Calculated properties

Ta3Mo8 (C2/m), (001) surface, 11.9 Å film / hybrid DFT (HSE06) / calculated band gap: 0.00 eV
trigonal Al3 Zn2 (0001) surface (P-3m1), 11.5 Å thick film / DFT-PBEsol / calculated band gap: 0.00 eV
orthorhombic Au3 Pt1 (110) surface (Pmmm), 9.3 Å thick film / DFT (r2SCAN) / calculated band gap: 0.00 eV
monoclinic Cd2 S1 Se5 Zn4 (Cm) / revPBE0 / calculated band gap: 2.77 eV
monoclinic As1 I1 Te1 (P2_1/m), nanosheet, 1L nanosheet / evGW0@r2SCAN / calculated band gap: 2.25 eV
tetragonal Al8 Co1 Mn3 Ni4 (I4/mmm) / DFT (r2SCAN) (remark: doubtful) / calculated band gap: 0.00 eV
orthorhombic Al3 Pt1 (Pnma) / DFT (r2SCAN) / calculated band gap: 0.00 eV
monoclinic Mg1 O4 Si1 Zn1 (P2/m) / DFT (r2SCAN) / calculated band gap: 4.30 eV
orthorhombic Hg3 S2 Se1 (010) surface (Cmc2_1), 7.3 Å thick film / HISS+SOC / calculated band gap: 1.82 eV
orthorhombic Nb3 W13 (Amm2) / DFT (r2SCAN) / calculated band gap: 0.00 eV
scheelite-type CaMoO4 (I41/a) / hybrid DFT (HSE06) / calculated band gap: 5.05 eV [experimental value: band gap = 3.87 eV (powder, optical band gap)]
Mo1 Ti1 V2, slab model of the (110) surface, ~9 Å thick, outermost Ti replaced by Zr / HISS / calculated band gap: 0.00 eV
hexagonal Cu2 Ti1 (10-10) surface (P6/mmm), 14.5 Å thick film / DFT (LDA) / calculated band gap: 0.00 eV
Sc5Au4In (P4/mmm), (101) surface, 13.2 Å film / HISS / calculated band gap: 0.00 eV
Cr8Ru5, (10-11) film, about 8 Å thick, with Ta for the outermost Cr / DFT (LDA) / calculated band gap: 0.00 eV
tetragonal Te2 Y1 (P4/nmm) / hybrid DFT (HSE06) / calculated band gap: 0.00 eV
La2Sc2HfZrPt4 (C222) / hybrid DFT (HSE06) / calculated band gap: 0.00 eV
orthorhombic BiInO3 (bismuth indate) (Pna2_1) / DFT (r2SCAN) / calculated band gap: 3.47 eV
NiNbGe2 (P4/nmm), (100) surface, 11.0 Å film / DFT (r2SCAN) / calculated band gap: 0.00 eV
trigonal In1 Sb1 Se3 (P3m1), nanosheet, thickness of 2 layers / HSE06+D3 / calculated band gap: 0.80 eV [experimental value: bulk In1 Sb1 Se3 (α, orthorhombic): band gap = 1.1 eV]
NaLiV2S4 (P-3m1) / PBEsol+DMFT / calculated band gap: 0.38 eV
monoclinic F1 Se1 Zn1 (100) surface (C2), 13.6 Å thick film / DFT (r2SCAN) / calculated band gap: 1.31 eV
BaNCOI (Pnma), (001) surface, 17.7 Å film / DFT (LDA) / calculated band gap: 3.82 eV
monoclinic Ru2 Si1 (001) surface (C2/m), 16.2 Å thick film / DFT (r2SCAN) / calculated band gap: 0.00 eV